Calculated properties

In experiments on unstrained ZrS2 (P-3m1), the band gap is 1.7 eV.
Q: What does HSE06@PBE give for ZrS2 in #14 (+2.4% biaxial strain in the (001) plane)?
A: The calculated band gap is 1.73 eV.

Task: estimate the GW (G0W0@PBE) result for Ga4Al2P5As in #8 (+1% biaxial strain in the (001) plane).
Answer: calculated band gap 2.00 eV

Q: What does rev-vdW-DF2 give for Sc2Ge2Te5 in P-3m1 (-1% biaxial strain in the (0001) plane)?
A: The calculated band gap is 0.55 eV.

As measured, unstrained GeTe (R3m) has an optical gap of 0.8 eV (crystalline, approximate absorption edge, probably Burstein-shifted above the true gap).
Task: estimate the GW (G0W0@PBE) result for rhombohedral GeTe (+2% biaxial strain in the (0001) plane).
Answer: calculated band gap 0.42 eV

Task: estimate the HSE06 result for Al4PAsSb2 in #156.
Answer: calculated band gap 0.92 eV

Q: What does PBEsol give for Cd4HgS5 in #186?
A: The calculated band gap is 0.57 eV.

Task: estimate the LDA result for Ge3SiO8 in #148.
Answer: calculated band gap 1.89 eV

Task: estimate the SCAN result for InAlAsBi in #156.
Answer: calculated band gap 0.00 eV

When SrSnO3 (Pnma) is measured, the band gap is 4.16 eV.
Task: estimate the PBEsol0 result for cubic SrSnO3 in #221.
Answer: calculated band gap 3.32 eV

Task: estimate the HSE06 result for InGa2As3 in Imm2 (at 1.5 GPa).
Answer: calculated band gap 1.10 eV

Q: What does rev-vdW-DF2 give for Ge3C in R3m?
A: The calculated band gap is 0.00 eV.

Task: estimate the PW91 result for hexagonal BaVS3 in P63/mmc.
Answer: calculated band gap 0.00 eV

Q: What does LDA give for KIn2CSb in P4mm (-1.5% biaxial strain in the (001) plane)?
A: The calculated band gap is 0.00 eV.

Task: estimate the HSE06 result for HfTi2RuO8 in #6.
Answer: calculated band gap 1.72 eV

Q: What does LDA give for CuZnO2 in #8 (at 12 GPa)?
A: The calculated band gap is 0.00 eV.

Task: estimate the PBE result for TaNbO5 in #25 (-3% uniaxial strain along [001]).
Answer: calculated band gap 1.75 eV

Q: What does HSE06 give for an isolated sheet of CdTiCl6?
A: The calculated band gap is 3.36 eV.

Q: What does GW (G0W0@PBE) give for CaMgTe2 in #156 (+2.4% biaxial strain in the (0001) plane)?
A: The calculated band gap is 3.26 eV.

In the lab, unstrained Ba2ZrTiO6 (alloy, Pm-3m) shows a band gap of 3.3 eV (diffuse reflectance).
Task: estimate the AM05 result for Ba2ZrTiO6 in #25 (-2.25% biaxial strain in the (001) plane, other dimensions held).
Answer: calculated band gap 2.34 eV

As measured, AlAs (F-43m) has a band gap of 2.16 eV.
Q: What does GW (G0W0@PBE) give for zinc-blende AlAs in F-43m?
A: The calculated band gap is 2.04 eV.

Task: estimate the HSE03 result for RuNiSi2 in #4.
Answer: calculated band gap 0.00 eV

Measurements on unstrained PdSeS (alloy, Pbca) find a band gap of 0.65 eV.
Task: estimate the PBE result for PdSeS in #14 (-2.4% biaxial strain in the (010) plane).
Answer: calculated band gap 0.44 eV

Task: estimate the r2SCAN result for La2MnAlSe6 in #123.
Answer: calculated band gap 0.00 eV

Q: What does HSE06@PBE give for SnSi7C8 in #156 (-1.5% uniaxial strain along [11-20])?
A: The calculated band gap is 1.26 eV.